First-principles data

Q: What does DFT-LDA give for MgPbC4N4S4 [I-4] (remark: doubtful: it relaxed to a cell whose proportions differ from the given one's by over 8%)?
A: The volume per atom is 17.5 A^3/atom.

Task: estimate the DFT (PBEsol) result for GaAl3P2Sb2 [P-4m2, No. 115].
Answer: average electron effective mass 0.38 m_e

Task: estimate the DFT (r2SCAN) result for Sn7Se5Te2 [R-3m, No. 166] (+6.75% shear strain between [11-20] and [0001]) (remark: without LO-TO splitting).
Answer: top zone-centre optical mode 161 cm^-1

Q: What does MS2 give for CsGeSbBr6 [P312, No. 149] (remark: doubtful: it includes the strain energy of another functional's geometry)?
A: The E_form is -0.97 eV atom⁻¹.

Task: estimate the hybrid DFT (HSE06) result for In4Se3 [R-3m, No. 166].
Answer: density of states within about 0.2 eV of the Fermi energy 0.346 states/eV per atom

Q: What does HSEsol give for Na2CuTaS4 [I-42m, No. 121]?
A: The theoretical direct band gap is 2.853 eV, the second-order elastic constant C11 is 49.72 GPa, the second-order elastic constant C12 is 33.27 GPa, the second-order elastic constant C13 is 31.59 GPa, the second-order elastic constant C33 is 65.37 GPa and the second-order elastic constant C44 is -2.62 GPa.

Q: What does MACE-MPA-0 (machine-learned potential) give for CaSnO3 [R-3, No. 148] (-2% uniaxial strain along [11-20])?
A: The E_strain is 2.709 meV atom⁻¹ and the applied uniaxial stress (σ > 0 for tension) is -3.068 GPa.

Q: What does DFT (r2SCAN) give for titanite-type CaGe2O5 [C2/c, No. 15] (-3% uniaxial strain along [010], other dimensions held) (remark: without LO-TO splitting)?
A: The top zone-centre optical mode is 906 cm^-1.

Task: estimate the HISS+SOC result for ordered RhCd0.5Hg1.5 [Cmmm, No. 65] (-3% uniaxial strain along [010]).
Answer: density of states within about 0.2 eV of the Fermi energy 0.250 states/eV per atom, E_strain 5.189 meV atom⁻¹ and applied uniaxial stress (σ > 0 for tension) -2.950 GPa

Q: What does LDA (VWN) give for LaPtGa [P63/mmc, No. 194]?
A: The density of states within about 0.2 eV of the Fermi energy is 0.754 states/eV per atom.

Task: estimate the DFT (r2SCAN) result for VPt3 [Pm-3m, No. 221] (+3% uniaxial strain along [001]).
Answer: net magnetic moment μ 0.34 μ_B/atom
When unstrained VPt3 (Cu3Au type, Pm-3m) is measured, the saturation moment per atom is 0.0253 μB (atomically ordered).

Q: What does BEEF-vdW give for MnAl2S2Se2 [P1]?
A: The E_form is -0.93 eV atom⁻¹.

Q: What does hybrid DFT (HSE06) give for NiAlGe [F-43m, No. 216] (+1.6% uniaxial strain along [110])?
A: The theoretical band-gap energy is 0.00 eV.

Q: What does r2SCAN+SOC give for In2GaAs2Sb [P3m1, No. 156] (+1.6% uniaxial strain along [0001])?
A: The volume per atom is 29.0 A^3/atom.

Task: estimate the DFT (r2SCAN) result for CsNaLiTaS4 [I-4, No. 82].
Answer: theoretical band-gap energy 2.91 eV

Q: What does DFT (PBEsol) give for rutile HfO2 [P42/mnm]?
A: The volume per atom is 12.5 A^3/atom.
In experiments on HfO2 (P21/c), the volume is 11.53 Å³/atom (diffraction).

Q: What does PET-OMAD-S (machine-learned potential) give for Rb2YScSe4 [P2/m, No. 10]?
A: The Hill shear modulus is 23.86 GPa, the E_Hill is 59.64 GPa, the νH is 0.250, the polycrystalline P-wave velocity is 3.954 km/s, the transverse elastic wave velocity in the polycrystal is 2.284 km/s and the Debye temperature derived from elastic moduli is 248.1 K.

Q: What does r2SCAN+rVV10 give for Mg6SeSTe4 [C2/m, No. 12]?
A: The E_form is -1.15 eV atom⁻¹.

Task: estimate the DFT (r2SCAN) result for Sr4Sn2TeSe5 [C2/m, No. 12].
Answer: E_form -1.62 eV atom⁻¹

Task: estimate the DFT (r2SCAN) result for ordered RbCl0.25Br0.75 [Pm-3m, No. 221] (+2.4% uniaxial strain along [110], other dimensions held).
Answer: frequency of the lowest Γ-point optical mode (negative values denote imaginary frequencies) 32.00 cm^-1

Task: estimate the DFT (r2SCAN) result for TiNbC [Cm].
Answer: density of states within about 0.4 eV of the Fermi energy 0.647 states/eV per atom

Q: What does DFT-LDA give for Ta2Nb2CN [P3m1, No. 156]?
A: The theoretical band-gap energy is 0.00 eV.

Task: estimate the DFT (PBEsol) result for PbCdSe2 [R-3m, No. 166] (remark: doubtful: the gap is so narrow that the bands may be inverted).
Answer: average electron effective mass 0.19 m_e

Task: estimate the hybrid DFT (HSE06) result for Ba2Li3Ge [R-3m] (remark: doubtful: it relaxed to a cell whose proportions differ from the given one's by over 8%).
Answer: E_form -0.11 eV atom⁻¹

Task: estimate the DFT-LDA result for Zr2PdSi2 [Immm].
Answer: volume per atom 16.3 A^3/atom

Task: estimate the HSE06+D3 result for Ca2Al2Se5 [P-3m1, No. 164] (+1.5% biaxial strain in the (0001) plane) (remark: without LO-TO splitting).
Answer: top zone-centre optical mode 470 cm^-1

Task: estimate the HSEsol result for K3O4F [I4/mmm, No. 139].
Answer: theoretical band-gap energy 0.00 eV

Task: estimate the hybrid DFT (HSE06) result for Lu2Ga2P2SbAs [P2, No. 3] (remark: without LO-TO splitting).
Answer: top zone-centre optical mode 360 cm^-1

Q: What does LDA+SOC give for Ba2PdPtGe6 [Amm2]?
A: The theoretical band-gap energy is 0.00 eV.

Task: estimate the hybrid DFT (HSE06) result for TaRu5Al4 [P4/mmm, No. 123] (remark: without LO-TO splitting).
Answer: top zone-centre optical mode 373 cm^-1

Task: estimate the DFT (r2SCAN) result for MgLaAgSiGe [C2221].
Answer: mass per unit volume 5.895 g/cm3, average nearest-neighbor distance 2.687 Å, a-axis lattice constant 6.118 Å, b lattice parameter 11.20 Å, unit cell dimension c 6.114 Å and average distance d_avg from Si to the 5 nearest atoms 2.605 Å

Task: estimate the PET-MAD-S 1.6 (machine-learned potential) result for Cd2HfO4 [C2/m, No. 12] (+1.5% biaxial strain in the (001) plane).
Answer: volume per atom 13.7 A^3/atom